First-principles data

PBEsol predicts that the (111) surface of Cu2O [Pn-3m] (4.8 Å film) has a valence band maximum below the vacuum level of 5.20 eV. Measurements on it find an ionisation energy of 5.78 eV ((111) face, 90 K, 6 eV laser photoemission).

PBE gives Ga₅AlAs₅Sb [P3m1] (remark: doubtful: it includes the strain energy of another functional's geometry) a formation energy per atom of -0.31 eV per atom.